Benchmark for AgIO3 (Pca21)

Formation energy. Measurements give -171.1 kJ/mol, or -0.3547 eV/atom (formation enthalpy, 298 K). Calculations give -0.354 eV/atom with r2SCAN+D4, -0.274 eV/atom with GGA-PBE, -0.367 eV/atom with r2SCAN+rVV10, -0.214 eV/atom with revPBE+D3, -0.24 eV/atom with HSE, -0.353 eV/atom with r2SCAN+rVV10, corrected for spin-orbit coupling, -0.351 eV/atom with r²SCAN, -0.417 eV/atom with vdW-DF2, -0.328 eV/atom with vdW-DF-cx, -0.216 eV/atom with PBE0, -0.331 eV/atom with GGA-PBEsol, -0.291 eV/atom with PBE+D3, -0.294 eV/atom with r2SCANh and -0.496 eV/atom with LDA.

Band gap. In the lab it is 3.4 eV (approximate value). Calculations give 4.02 eV with HSE06, corrected for spin-orbit coupling, 3.90 eV with HSEsol, 2.30 eV with GGA-PBE, 2.15 eV with GGA-PBEsol, 4.19 eV with GLLB-SC, on the r2SCAN+rVV10 structure, 4.57 eV with HISS, on the r2SCAN+rVV10 structure, 4.07 eV with HSE, 4.16 eV with B3LYP, on the r2SCAN+rVV10 structure, 2.74 eV with r²SCAN, 4.81 eV with PBE0, 2.63 eV with SCAN, 4.58 eV with PBE0, on the r2SCAN+rVV10 structure, 2.23 eV with vdW-DF2 and 2.31 eV with revPBE+D3.

Volume. Experiment gives 15.94 Å³/atom (diffraction). Calculations give 16.43 Å³/atom with PBE0, 16.58 Å³/atom with LAK, 14.98 Å³/atom with GGA-PBEsol, 16.33 Å³/atom with HSE, 15.63 Å³/atom with r²SCAN, 15.55 Å³/atom with revPBE+D3, 15.25 Å³/atom with optB86b-vdW, 15.04 Å³/atom with r2SCAN+rVV10, 15.81 Å³/atom with rVV10, 17.46 Å³/atom with vdW-DF2, 15.66 Å³/atom with r2SCANh, 19.3 Å³/atom with revPBE, 14.04 Å³/atom with LDA and 16.81 Å³/atom with GGA-PBE.